How well do first-principles methods describe CdSc2S4 thiospinel?

Lattice constant a
- calculated, SCAN: 10.75 Å
- calculated, DFT-LDA: 10.56 Å
- calculated, rev-vdW-DF2: 10.74 Å
- calculated, HSE06 hybrid DFT: 10.77 Å
- calculated, DFT (PBEsol): 10.67 Å
- calculated, PBE0: 10.77 Å
- calculated, rVV10: 10.84 Å
- calculated, MS2: 10.77 Å
- calculated, B3LYP: 10.9 Å
- calculated, revTPSS: 10.78 Å
- calculated, revPBE: 10.91 Å
- calculated, vdW-DF-cx: 10.7 Å
- calculated, DFT (PBE): 10.82 Å
- calculated, r2SCAN meta-GGA: 10.78 Å
- measured: 10.733 Å (spinel)
- measured: 10.726 Å (experimental value from ICSD)

Band gap
- calculated, CAM-B3LYP, on the r²SCAN structure: 4.68 eV
- calculated, DFT (PBE): 0.95 eV
- calculated, DFT (PBEsol): 0.79 eV
- calculated, DFT-LDA: 0.66 eV
- calculated, TASK: 1.94 eV
- calculated, r2SCAN meta-GGA: 1.36 eV
- calculated, PBE0: 2.65 eV
- calculated, HSE06, on the r²SCAN structure: 1.97 eV
- calculated, rev-vdW-DF2: 0.88 eV
- calculated, GW (G0W0@r²SCAN): 2.45 eV
- calculated, HSE06 hybrid DFT: 1.97 eV
- calculated, revPBE: 1.05 eV
- calculated, SCAN: 1.33 eV
- calculated, an optimally tuned hybrid with spin-orbit coupling: 2.37 eV
- measured: 2.3 eV (optical gap, spinel, optical absorption)